Calculated properties

compound  symmetry  case  method  remark  result  experiment
Al2Te3  P-3m1  -1.2% uniaxial strain along [11-20]  DFT-LDA  -  calculated band gap 0.00 eV  unstrained Al2Te3 (phase not stated): band gap = 2.4 eV
TaMo2S3Se3  P3m1  -  DFT-LDA  -  density of states within about 0.2 eV of the Fermi level 0.270 states/eV per atom  -
ordered BaZr0.5Ti0.5O3  Amm2, No. 38  -  DFT (PBE)  doubtful  hole mass (harmonic mean over directions) 1.354 m_e  -
GeSi3O8  C2/m  +1% biaxial strain in the (001) plane, other dimensions held  PET-OMat-S (machine-learned potential)  -  energy relative to the unstrained cell 3.403 meV/atom; mean in-plane stress, positive in tension 6.351 GPa  -
ordered Sn0.25Si0.25Ge0.5  P3m1, No. 156  under uniaxial strain of +2.4% in the [11-20] direction  DFT (PBE)  -  energy relative to the unstrained cell 4.379 meV/atom; uniaxial stress, positive in tension 2.184 GPa  -
ordered ZnS0.5Se0.5  P3m1, No. 156  (0001) plane strained biaxially by +3%  DFT (PBEsol)  -  strain normal to the (0001) plane -1.787 %  -
ordered Nb0.25Ta0.75P  Pm, No. 6  under uniaxial strain of +2.4% in the [100] direction  DFT (PBEsol)  -  density of states within about 0.2 eV of the Fermi level 0.389 states/eV per atom; energy relative to the unstrained cell 4.171 meV/atom; uniaxial stress, positive in tension 2.929 GPa  -
Si2GeO6  C222, No. 21  (100) plane strained biaxially by +2.4%  DFT (PBEsol)  -  mean in-plane stress, positive in tension 3.867 GPa  -
In4BSc3N8  P3m1, No. 156  -  PET-OMat-S (machine-learned potential)  -  energy of formation -0.53 eV per atom  -
HfSiTe (hafnium silicon telluride)  -  2D sheet, strained +2% along both in-plane axes  optB88-vdW  without LO-TO splitting  top optical phonon 314 cm⁻¹  -
AgCuTa2O6  R32  +1% uniaxial strain along [0001]  HSE06 hybrid DFT  -  calculated band gap 2.08 eV  -
phosgenite-type Pb2CO3Br2  -  pressurized to 7.5 GPa  WC  -  hole mass (harmonic mean over directions) 0.661 m_e  -
CdPbS2 (cadmium lead sulfide)  Pmmn, No. 59  with the lattice vectors of MgPbS2  DFT (PBEsol)  -  lowest optical phonon at the zone centre (negative if imaginary) 29.14 cm⁻¹  -
Ge8S3Se5  P2/m  -  PET-OMAD-S (machine-learned potential)  -  bulk modulus 64 GPa  -
SnPTe3  P21/c, No. 14  -  MACE-MPA-0 (machine-learned potential)  -  energy of formation -0.05 eV per atom  -
ordered Ge1.5Sn1.5N4  Pm, No. 6  -  DFT (PBEsol)  doubtful  hole mass (harmonic mean over directions) 1.583 m_e  -
Be2BiI (beryllium bismuth iodide)  P3m1, No. 156  -  DFT-LDA  doubtful  elastic constant C44 14.77 GPa; Poisson's ratio (Hill average) 0.293  -
TiO2  P6222  -  PET-OMat-S (machine-learned potential)  -  volume 20.2 Å³ per atom  TiO2 (P42/mnm): volume = 10.38 Å³/atom (diffraction)
WRuCN  P-6m2, No. 187  pressurized to 12 GPa  DFT (PBE)  -  density of states within about 0.2 eV of the Fermi level 0.626 states/eV per atom  -
Ga2B2N3As  Pmm2, No. 25  pressurized to 6 GPa  DFT-LDA  -  mean electron mass 0.41 electron masses  -
Ti3SiO8  Cmmm, No. 65  -  DFT (PBE)  doubtful  mean electron mass 1.12 electron masses  -
EuGe2 (europium digermanide)  P6/mmm, No. 191  (0001) plane strained biaxially by +3%  DFT-LDA  -  strain normal to the (0001) plane -1.642 %  -
monoclinic HfO2  P21/c  at 12 GPa  HSE06@PBE  -  calculated band gap 6.45 eV  HfO2 (monoclinic, P21/c) at ambient pressure: band gap = 6.0 eV (approximate)
intermetallic Al3Co  Imm2, No. 44  -  MACE-MPA-0 (machine-learned potential)  -  shear modulus (Hill average) 33.08 GPa; Young's modulus (Hill average) 90.37 GPa; Poisson's ratio (Hill average) 0.366; longitudinal speed of sound in a polycrystal 6.093 km/s; transverse speed of sound in a polycrystal 2.801 km/s; elastic Debye temperature 392.0 K  -
HfVO4  P-4m2  -  AM05  -  net moment 0.17 μB per atom  -
Bi2TiAlO6 (bismuth titanium aluminum oxide)  P4/mmm, No. 123  -  LAK  -  density of states within about 0.2 eV of the Fermi level 0.371 states/eV per atom  -
Yb2RbTlS2Se2  R3m  -3.6% biaxial strain in the (0001) plane  DFT (PBEsol)  -  lattice constant a 3.895 Å; lattice constant c 46.13 Å; density 7.053 g/cm³; mean distance to the nearest neighbour 2.833 Å; shortest distance from Tl to its first shell of neighbours 3.084 Å; longest distance from Tl to its first shell of neighbours 3.132 Å  -
intermetallic Au4Li  R-3m, No. 166  (0001) plane strained biaxially by -1%  DFT (PBE)  -  volume 17.1 Å³ per atom  -
Mn2CoNi  Pmmm  +2% biaxial strain in the (001) plane  DFT (PBEsol)  -  lattice constant a 2.506 Å; lattice constant b 3.594 Å; lattice constant c 4.867 Å; density 8.617 g/cm³; mean distance to the nearest neighbour 2.418 Å; shortest distance from Mn to its first shell of neighbours 2.403 Å  -
2H-copper(I) gallium oxide  P63/mmc, No. 194  -  DFT-LDA  -  volume 10.8 Å³ per atom  CuGaO2 (R-3m): volume = 11.32 Å³/atom (diffraction)
intermetallic RhCu2  P-3m1, No. 164  -  DFT (PBEsol)  -  volume 12.3 Å³ per atom  -
intermetallic TiAgAl2  P4/mmm, No. 123  -  LAK  -  density of states within about 0.2 eV of the Fermi level 0.451 states/eV per atom; mean Fermi velocity 4.959 10⁵ m/s  -